WC run on AuRbS2 (P4/mbm) (remark: doubtful) finished: hole mass (harmonic mean over directions) = 8.751 m_e
HSE06 hybrid DFT run on BaS3Sr2 (P-3m1) (remark: doubtful: it includes the strain energy of another functional's geometry) finished: formation energy = -2.29 eV/atom
PET-OMat-S (machine-learned potential) run on CaLaAgSe3 (P21/m) finished: lowest optical phonon at the zone centre (negative if imaginary) = 45.42 cm⁻¹, mean lattice thermal conductivity at 300 K = 1.164 W/(m K), mean lattice thermal conductivity at 300 K with a single isotope of each element = 1.171 W/(m K)
r2SCANh run on SnSr2 (Fm-3m), P = 2 GPa finished: calculated band gap = 1.01 eV
HSE06 hybrid DFT run on cubic magnesium dioxide, ε_biax = -4.5% in the (001) plane, all other strains zero finished: lowest optical phonon at the zone centre (negative if imaginary) = 216.7 cm⁻¹
SevenNet-l3i5 (machine-learned potential) run on PbV2O6 (P-31m) finished: bulk modulus = 87 GPa [experiment: PbV2O6 (Pnma): bulk modulus 86.1 GPa (synchrotron powder X-ray diffraction under pressure in neon)]
DFT (PBEsol) run on Cd3Mg2Se5 (R3m), +1.2% shear deformation between [1-100] and [11-20] finished: calculated smallest direct gap = 0.922 eV
GFN1-xTB (tight binding) run on Be4SeTe3 (P-4m2), P = 2 GPa finished: volume = 19.9 Å³/atom